Task: estimate the optB88-vdW result for LaIr2O6 (P-31m, No. 162).
Answer: calculated band gap E_g 0.0 eV

Task: estimate the rVV10 result for Sb2SSe2 (C2/m, No. 12).
Answer: calculated band gap E_g 0.0 eV
In the lab, Sb2SSe2 (alloy, Pnma) shows a band gap of 1.25 eV (nanostructure, optical absorption).

Task: estimate the GW (G₀W₀@PBEsol) result for K2PbSnGeSe4 (Cm).
Answer: calculated band gap E_g 1.3 eV

Q: What does HISS give for a nanosheet of ScAgP2Se6 (P-31c, No. 163) (1 layer)?
A: The calculated band gap E_g is 3.1 eV.